| compound | space group | case | experiment | theory | remark | result |
|---|---|---|---|---|---|---|
| Sn5C4Ge | R3m | - | - | DFT (LDA) | - | density of states within about 0.2 eV of the Fermi level 0.141 states/eV per atom |
| HfZr2CN2 | P3m1, #156 | -1.2% uniaxial strain parallel to [0001] | - | DFT-PBEsol | - | lattice constant a 3.248 Å; lattice constant c 7.816 Å; density 9.326 g/cm³; mean distance to the nearest neighbour 2.270 Å; shortest distance from C to its first shell of neighbours 2.259 Å; longest distance from C to its first shell of neighbours 2.298 Å |
| Ga2NP | P-3m1, #164 | constrained to the Al2NP lattice | - | rev-vdW-DF2 | - | mean distance to the nearest neighbour 2.220 Å; mean distance from the Ga site to its 3 nearest neighbours 2.125 Å |
| GaAl7P8 | Pm | +2% uniaxial strain along [010], other dimensions held | - | LAK | - | mean electron effective mass 0.34 m_e |
| Rb2Li2AsBr | R3m | - | - | PET-MAD-S 1.6 (machine-learned potential) | - | lowest optical phonon at the zone centre (negative if imaginary) -39.74 cm⁻¹ |
| hcp Al | P6_3/mmc, #194 | - | Al (Fm-3m): volume = 16.60 Å³/atom (diffraction) | PET-MAD-S 1.6 (machine-learned potential) | - | volume 16 Å³/atom |
| ScTaO4 | P-4m2, #115 | - | - | MACE-MPA-0 (machine-learned potential) | - | lowest optical phonon at the zone centre (negative if imaginary) -121.3 cm⁻¹ |
| As2S3 | C2/m, #12 | - | - | PBE+D3(BJ) | - | mean distance from the As site to its first shell of neighbours 2.499 Å |
| GeSb2Se2Te2 | Imm2, #44 | 0.5 GPa | - | DFT-r2SCAN | - | longest distance from Se to its first shell of neighbours 3.055 Å; change in volume -1.438 % |
| CuNi3Ag2Sn2 | Pmm2, #25 | - | - | DFT-PBEsol | doubtful: it relaxed to a cell whose proportions differ from the given one's by over 8% | volume 14 Å³/atom |
| Co3In2Te2 | R-3m, #166 | FM state | - | DFT-r2SCAN | doubtful | formation energy 0.0 eV/atom |
| alpha-quartz SiO2 | P3_221, #154 | uniaxial ε_[0001] = +2%, ε_⊥ = 0 | - | Vashishta (force field) | - | energy relative to the unstrained cell 1.143 meV/atom; uniaxial stress, positive in tension 1.400 GPa |
| ordered Cd0.4Mg0.6Se0.4Te0.6 | Cm, #8 | - | - | revPBE | - | volume 33 Å³/atom |
| Li2S3 | Cmc21 | - | - | DFT-PBE | - | calculated band gap 1.4 eV |
| BiFeO3 | R3c, #161 | - | ordered moment = 4.11 μB (rhombohedrally distorted perovskite, single crystal, for Fe) | DFT-PBEsol | not the ground state | density of states within about 0.2 eV of the Fermi level 0.646 states/eV per atom; spin polarisation near the Fermi level -59.62 %; largest spin moment on one atom 2.619 μB |
| GeBiSbTe4 | - | sheet, -1.5% uniaxial strain along a shortest lattice vector | - | HSE06@PBE | - | calculated smallest direct gap 0.918 eV |
| Fe2NiSi | F-43m | at 5 GPa | Fe2NiSi (inverse Heusler, Hg2CuTi type, F-43m) at ambient pressure: saturation moment per atom = 1.025 μB (SQUID magnetometry) | DFT-PBEsol | - | net magnetic moment 1.1 μB/atom |
| TlAlPAs | P3m1 | - | - | DFT (LDA) | - | bulk modulus 67 GPa |
| ordered Ba0.5Ca0.5Mg2P2 | P2/m, #10 | - | - | GLLB-SC | - | hole mass (harmonic mean over directions) 0.427 m_e |
| rhombohedral BaTiO3 | R3m | +1.5% biaxial strain in the (0001) plane | BaTiO3 (P4mm): band gap = 3.3 eV (n-type) | PBE0 | - | calculated band gap 4.6 eV |
| V3O4 | Fd-3m | on the lattice of Fe3O4 | - | optB86b-vdW | - | density of states within about 0.4 eV of the Fermi level 0.806 states/eV per atom; spin polarisation near the Fermi level 22.98 %; largest spin moment on one atom 1.642 μB |
| Rb6OBr4 | R-3c, #167 | - | volume = 36.95 Å³/atom (diffraction) | PET-MAD-S 1.6 (machine-learned potential) | - | volume 37 Å³/atom |
| ordered InAs0.5Sb0.5 | P-4m2, #115 | - | - | WC | without LO-TO splitting | highest zone-center phonon frequency 198 cm-1 |
| C15 Laves phase BaPd2 | Fd-3m | on the lattice of BaRh2 | - | DFT-PBEsol | - | mean distance to the nearest neighbour 2.902 Å; mean distance from the Pd site to its 6 nearest neighbours 2.744 Å |
| RhCuAl2 | P4/mmm, #123 | - | - | DFT-PBE | - | resistivity times mean free path, ρλ (mean over directions) 11.46 10⁻¹⁶ Ω m²; resistivity times mean free path, ρλ (in the basal plane) 15.09 10⁻¹⁶ Ω m²; resistivity times mean free path, ρλ (along c) 7.741 10⁻¹⁶ Ω m²; Poisson's ratio (Hill average) 0.312; longitudinal speed of sound in a polycrystal 5.926 km/s; transverse speed of sound in a polycrystal 3.099 km/s |
| ordered CdTe0.5S0.5 | P4/mmm, #123 | - | - | rev-vdW-DF2 | - | formation energy -0.4 eV/atom |
| SnBeSe2 | R-3m, #166 | - | - | MACE-MPA-0 (machine-learned potential) | - | elastic constant C11 60.29 GPa; elastic constant C12 63.99 GPa; elastic constant C13 45.78 GPa; elastic constant C33 116.9 GPa; elastic constant C44 25.60 GPa |
| MnCoPd3Ni3 | P-4m2, #115 | - | - | MACE-MPA-0 (machine-learned potential) | not the ground state | lowest optical phonon at the zone centre (negative if imaginary) 106.1 cm⁻¹ |
| KBa2Nb3O9 | P-3m1, #164 | - | - | MS2 | - | calculated band gap 0.0 eV |
| AlNbO4 | P-4m2 | - | - | MACE-MPA-0 (machine-learned potential) | - | formation energy -2.7 eV/atom |
| InCrO3 | R3c | - | - | DFT-PBEsol | - | net magnetic moment 0.6 μB/atom |
| NiCl2 | - | sheet, +2.4% biaxial strain in its plane | - | DFT-r2SCAN | - | largest spin moment on one atom 1.607 μB; energy relative to the unstrained cell 8.778 meV/atom; mean in-plane stress, positive in tension 1.607 N/m |